{"formula": "zinc-blende CdS", "sg": "F4̄3m, no. 216", "xc": "DFT (PBEsol)", "ν_H": 0.370, "longitudinal acoustic velocity (polycrystalline average) [km/s]": 4.190, "polycrystalline transverse sound velocity [km/s]": 1.903, "Debye characteristic temperature from elastic data [K]": 218.9, "measured": "CdS (P63mc): longitudinal speed of sound = 4.47 km/s, transverse speed of sound = 1.8 km/s (300 K), Debye temperature = 215 K (from elastic constants, low-temperature limit, T = 0); CdS (hexagonal, P63mc): Poisson's ratio = 0.38 (293 K, polycrystal average from single-crystal data)"}
{"formula": "rock-salt NiH", "xc": "DFT (PBEsol)", "ν_H": 0.345, "longitudinal acoustic velocity (polycrystalline average) [km/s]": 6.415, "polycrystalline transverse sound velocity [km/s]": 3.122, "Debye characteristic temperature from elastic data [K]": 569.2, "measured": "Debye temperature = 366 K"}
{"formula": "rock-salt ZnO", "sg": "Fm3̄m, no. 225", "xc": "DFT (PBEsol)", "ν_H": 0.335, "longitudinal acoustic velocity (polycrystalline average) [km/s]": 6.354, "polycrystalline transverse sound velocity [km/s]": 3.163, "Debye characteristic temperature from elastic data [K]": 494.5, "measured": "ZnO (P63mc): transverse speed of sound = 2.86 km/s (298 K); ZnO (wurtzite, P63mc): Poisson's ratio = 0.35 (Voigt average from measured single-crystal stiffnesses), Debye temperature = 416 K (extrapolated to 0 K); ZnO (zincite, P63mc): longitudinal speed of sound = 6.4 km/s"}
{"formula": "fcc Ir", "xc": "DFT-LDA", "ν_H": 0.244, "longitudinal acoustic velocity (polycrystalline average) [km/s]": 5.673, "polycrystalline transverse sound velocity [km/s]": 3.301, "Debye characteristic temperature from elastic data [K]": 454.1, "measured": "Poisson's ratio = 0.26 (fcc, 298 K, annealed), longitudinal speed of sound = 5.38 km/s (298 K), transverse speed of sound = 3.29 km/s (polycrystal), Debye temperature = 420 K (cubic)"}
{"formula": "Mo", "sg": "Im3̄m, no. 229", "xc": "DFT (PBEsol)", "ν_H": 0.304, "longitudinal acoustic velocity (polycrystalline average) [km/s]": 6.582, "polycrystalline transverse sound velocity [km/s]": 3.491, "Debye characteristic temperature from elastic data [K]": 467.4, "measured": "Poisson's ratio = 0.31 (293 K), longitudinal speed of sound = 6.29 km/s (293 K), transverse speed of sound = 3505 m/s (293 K), Debye temperature = 450 K (calorimetric, low-temperature limit)"}
{"formula": "villiaumite (NaF)", "xc": "DFT (PBEsol)", "ν_H": 0.235, "longitudinal acoustic velocity (polycrystalline average) [km/s]": 5.749, "polycrystalline transverse sound velocity [km/s]": 3.384, "Debye characteristic temperature from elastic data [K]": 482.5, "measured": "Poisson's ratio = 0.24 (single crystal, 300 K, isotropic average of handbook single-crystal elastic constants), longitudinal speed of sound = 5.66 km/s (rock salt, polycrystal), transverse speed of sound = 3.34 km/s (rock salt, polycrystal), Debye temperature = 491.5 K (from elastic constants, ultrasonic elastic constants at low temperature)"}
{"formula": "antifluorite Mg₂Sn", "xc": "PET-OMAD-S (machine-learned potential)", "ν_H": 0.292, "longitudinal acoustic velocity (polycrystalline average) [km/s]": 4.533, "polycrystalline transverse sound velocity [km/s]": 2.455, "Debye characteristic temperature from elastic data [K]": 277.1, "measured": "Debye temperature = 240 K"}
{"formula": "zinc-blende ZnTe", "xc": "PET-OMAD-S (machine-learned potential)", "ν_H": 0.294, "longitudinal acoustic velocity (polycrystalline average) [km/s]": 3.749, "polycrystalline transverse sound velocity [km/s]": 2.025, "Debye characteristic temperature from elastic data [K]": 221.5, "measured": "Poisson's ratio = 0.3 (isotropic average of measured elastic constants), longitudinal speed of sound = 3.8 km/s (298 K), Debye temperature = 225 K (from low-temperature elastic constants, on a single crystal)"}
{"formula": "InB₃N₄", "sg": "P4̄3m, no. 215", "case": "+0.75% (001) biaxial strain", "xc": "DFT (PBEsol)", "ν_H": 0.267, "longitudinal acoustic velocity (polycrystalline average) [km/s]": 9.410, "polycrystalline transverse sound velocity [km/s]": 5.303, "Debye characteristic temperature from elastic data [K]": 877.0}
{"formula": "B1 SrTe", "xc": "DFT-LDA", "ν_H": 0.249, "longitudinal acoustic velocity (polycrystalline average) [km/s]": 3.718, "polycrystalline transverse sound velocity [km/s]": 2.150, "Debye characteristic temperature from elastic data [K]": 217.7}
{"formula": "antifluorite Na₂Se", "sg": "Fm3̄m, no. 225", "xc": "DFT (PBEsol)", "ν_H": 0.248, "longitudinal acoustic velocity (polycrystalline average) [km/s]": 4.131, "polycrystalline transverse sound velocity [km/s]": 2.391, "Debye characteristic temperature from elastic data [K]": 266.8}
{"formula": "WTaCSi", "sg": "Pmm2, no. 25", "xc": "DFT (PBEsol)", "ν_H": 0.325, "longitudinal acoustic velocity (polycrystalline average) [km/s]": 5.469, "polycrystalline transverse sound velocity [km/s]": 2.783, "Debye characteristic temperature from elastic data [K]": 391.3}
{"formula": "Mo-Co-Ni compound Mo₂CoNi", "sg": "Pmmm, no. 47", "xc": "DFT (PBEsol)", "ν_H": 0.301, "longitudinal acoustic velocity (polycrystalline average) [km/s]": 6.568, "polycrystalline transverse sound velocity [km/s]": 3.503, "Debye characteristic temperature from elastic data [K]": 500.6}
{"formula": "Zr-W compound ZrW₂", "sg": "Fd3̄m, no. 227", "xc": "DFT (PBEsol)", "ν_H": 0.325, "longitudinal acoustic velocity (polycrystalline average) [km/s]": 4.992, "polycrystalline transverse sound velocity [km/s]": 2.540, "Debye characteristic temperature from elastic data [K]": 322.4}
{"formula": "zinc-blende BeS", "sg": "F4̄3m, no. 216", "xc": "DFT (PBEsol)", "ν_H": 0.222, "longitudinal acoustic velocity (polycrystalline average) [km/s]": 8.768, "polycrystalline transverse sound velocity [km/s]": 5.240, "Debye characteristic temperature from elastic data [K]": 713.3}
{"formula": "zinc-blende BAs", "case": "at 8 GPa", "xc": "DFT (PBEsol)", "ν_H": 0.182, "longitudinal acoustic velocity (polycrystalline average) [km/s]": 8.034, "polycrystalline transverse sound velocity [km/s]": 5.007, "Debye characteristic temperature from elastic data [K]": 700.8, "measured": "BAs (F-43m) at ambient pressure: Debye temperature = 668 K (single crystal, calorimetric, low-temperature heat capacity); BAs (cubic, F-43m) at ambient pressure: Poisson's ratio = 0.22"}
{"formula": "B1 CsBr", "xc": "DFT (PBEsol)", "ν_H": 0.303, "longitudinal acoustic velocity (polycrystalline average) [km/s]": 2.315, "polycrystalline transverse sound velocity [km/s]": 1.232, "Debye characteristic temperature from elastic data [K]": 113.8, "measured": "CsBr (CsCl type, Pm-3m): longitudinal speed of sound = 2.478 km/s (single crystal, 298 K, Hill average of single-crystal constants, ultrasonic pulse), transverse speed of sound = 1.413 km/s (single crystal, 286 K, Hill average of single-crystal constants, ultrasonic pulse), Debye temperature = 136.7 K (single crystal, 298 K, from elastic constants, Hill average of single-crystal constants, ultrasonic pulse); CsBr (Pm-3m): Poisson's ratio = 0.27"}
{"formula": "β-SiC", "case": "+1% axial strain in the [001] direction", "xc": "DFT (PBEsol)", "ν_H": 0.168, "longitudinal acoustic velocity (polycrystalline average) [km/s]": 12.06, "polycrystalline transverse sound velocity [km/s]": 7.619, "Debye characteristic temperature from elastic data [K]": 1144, "measured": "unstrained SiC (3C, F-43m): Debye temperature = 1200 K (quoted as acoustic-phonon Debye temperature, approximate); unstrained SiC (cubic, F-43m): longitudinal speed of sound = 11.2 km/s; unstrained SiC (phase not stated): transverse speed of sound = 7.74 km/s (ceramic, SiC-B grade, density 3.23 g/cm3); unstrained SiC (β, F-43m): Poisson's ratio = 0.19"}
{"formula": "L12 LaTl₃", "sg": "Pm3̄m, no. 221", "xc": "DFT (PBEsol)", "ν_H": 0.304, "longitudinal acoustic velocity (polycrystalline average) [km/s]": 2.772, "polycrystalline transverse sound velocity [km/s]": 1.470, "Debye characteristic temperature from elastic data [K]": 162.0}
{"formula": "PbF2", "sg": "Fm-3m", "case": "at 15 GPa", "xc": "DFT (PBEsol)", "ν_H": 0.433, "longitudinal acoustic velocity (polycrystalline average) [km/s]": 4.301, "polycrystalline transverse sound velocity [km/s]": 1.474, "Debye characteristic temperature from elastic data [K]": 203.1, "measured": "PbF2 (fluorite, Fm-3m) at ambient pressure: longitudinal speed of sound = 3.431 km/s (300 K, Hill average of single-crystal elastic constants, ultrasonic pulse), transverse speed of sound = 1.7 km/s (single crystal, 298 K, Hill average of single-crystal constants, resonance), Debye temperature = 221.2 K (single crystal, 300 K, from elastic constants, from Hill average velocities, ultrasonic pulse); PbF2 (β, Fm-3m) at ambient pressure: Poisson's ratio = 0.33"}
{"formula": "zinc-blende AlP", "sg": "F-43m", "case": "+0.8% uniaxial strain along [001]", "xc": "DFT (PBEsol)", "ν_H": 0.273, "longitudinal acoustic velocity (polycrystalline average) [km/s]": 7.918, "polycrystalline transverse sound velocity [km/s]": 4.424, "Debye characteristic temperature from elastic data [K]": 535.9, "measured": "unstrained AlP (F-43m): Debye temperature = 687 K (300 K)"}
{"formula": "Au2Bi", "sg": "Fd-3m", "case": "at 4 GPa", "xc": "DFT (PBEsol)", "ν_H": 0.390, "longitudinal acoustic velocity (polycrystalline average) [km/s]": 3.392, "polycrystalline transverse sound velocity [km/s]": 1.438, "Debye characteristic temperature from elastic data [K]": 177.6, "measured": "Au2Bi (cubic Laves phase, Fd-3m) at ambient pressure: Debye temperature = 153 K (single crystal, calorimetric, low-temperature heat capacity)"}
{"formula": "potassium magnesium chloride (KMgCl₃)", "sg": "Pm3̄m, no. 221", "xc": "DFT (PBEsol)", "ν_H": 0.259, "longitudinal acoustic velocity (polycrystalline average) [km/s]": 5.148, "polycrystalline transverse sound velocity [km/s]": 2.936, "Debye characteristic temperature from elastic data [K]": 336.3}
{"formula": "zinc-blende SiGe", "sg": "F4̄3m, no. 216", "xc": "DFT (PBEsol)", "ν_H": 0.213, "longitudinal acoustic velocity (polycrystalline average) [km/s]": 6.339, "polycrystalline transverse sound velocity [km/s]": 3.829, "Debye characteristic temperature from elastic data [K]": 454.9}
{"formula": "rock-salt CsF", "sg": "Fm3̄m, no. 225", "xc": "DFT (PBE)", "ν_H": 0.303, "longitudinal acoustic velocity (polycrystalline average) [km/s]": 2.760, "polycrystalline transverse sound velocity [km/s]": 1.468, "Debye characteristic temperature from elastic data [K]": 159.9, "measured": "Poisson's ratio = 0.318 (Voigt-Reuss-Hill average of Haussühl's measured elastic constants), Debye temperature = 245 K"}
{"formula": "Cs-Au compound CsAu", "sg": "Pm3̄m, no. 221", "xc": "DFT (PBEsol)", "ν_H": 0.271, "longitudinal acoustic velocity (polycrystalline average) [km/s]": 1.847, "polycrystalline transverse sound velocity [km/s]": 1.036, "Debye characteristic temperature from elastic data [K]": 104.2, "measured": "Debye temperature = 72 K (CsCl type, from Moessbauer data, at 1 bar, Au-197 Moessbauer)"}
{"formula": "cubic diamond (C)", "case": "at 12 GPa", "xc": "DFT (PBEsol)", "ν_H": 0.094, "longitudinal acoustic velocity (polycrystalline average) [km/s]": 18.36, "polycrystalline transverse sound velocity [km/s]": 12.29, "Debye characteristic temperature from elastic data [K]": 2268, "measured": "C (Fd-3m) at ambient pressure: transverse speed of sound = 12.35 km/s (295 K, Voigt-Reuss-Hill average of measured elastic constants); C (diamond, Fd-3m) at ambient pressure: Poisson's ratio = 0.07 (298 K), longitudinal speed of sound = 18000 m/s, Debye temperature = 1860 K (approximate value)"}
{"formula": "zinc-blende AlAs", "sg": "F-43m", "case": "at 4 GPa", "xc": "DFT (PBEsol)", "ν_H": 0.302, "longitudinal acoustic velocity (polycrystalline average) [km/s]": 6.044, "polycrystalline transverse sound velocity [km/s]": 3.219, "Debye characteristic temperature from elastic data [K]": 383.8, "measured": "AlAs (F-43m) at ambient pressure: Poisson's ratio = 0.27, longitudinal speed of sound = 5.7 km/s (approximate, derived from GaAs/AlAs superlattice line frequencies with elastic model, along growth axis, Raman folded acoustic phonons); AlAs (sphalerite, F-43m) at ambient pressure: Debye temperature = 417 K"}
{"formula": "rock-salt BaTe", "sg": "Fm-3m", "case": "-0.75% uniaxial strain along [110]", "xc": "DFT (PBEsol)", "ν_H": 0.268, "longitudinal acoustic velocity (polycrystalline average) [km/s]": 3.279, "polycrystalline transverse sound velocity [km/s]": 1.847, "Debye characteristic temperature from elastic data [K]": 176.2}
{"formula": "zinc-blende ZnSe", "sg": "F-43m", "xc": "DFT (PBEsol)", "ν_H": 0.310, "longitudinal acoustic velocity (polycrystalline average) [km/s]": 4.405, "polycrystalline transverse sound velocity [km/s]": 2.312, "Debye characteristic temperature from elastic data [K]": 273.5, "measured": "Poisson's ratio = 0.29, longitudinal speed of sound = 4.58 km/s, transverse speed of sound = 2.46 km/s, Debye temperature = 273 K"}
{"formula": "zinc-blende GaAs", "xc": "DFT (PBEsol)", "ν_H": 0.246, "Vickers hardness (empirical model) [GPa]": 6.495, "longitudinal acoustic velocity (polycrystalline average) [km/s]": 4.913, "polycrystalline transverse sound velocity [km/s]": 2.850, "Debye characteristic temperature from elastic data [K]": 332.7, "measured": "Poisson's ratio = 0.23, Knoop hardness = 7.35 GPa (Knoop microindentation), longitudinal speed of sound = 5.2 km/s (cubic), transverse speed of sound = 3.35 km/s (300 K), Debye temperature = 355 K (zincblende)"}
{"formula": "diamond cubic Si", "xc": "DFT (PBEsol)", "ν_H": 0.231, "longitudinal acoustic velocity (polycrystalline average) [km/s]": 8.700, "polycrystalline transverse sound velocity [km/s]": 5.149, "Debye characteristic temperature from elastic data [K]": 624.7, "measured": "Poisson's ratio = 0.22 (298 K), longitudinal speed of sound = 9.05 km/s, transverse speed of sound = 5.3 km/s (cubic), Debye temperature = 650 K (diamond, 0 K)"}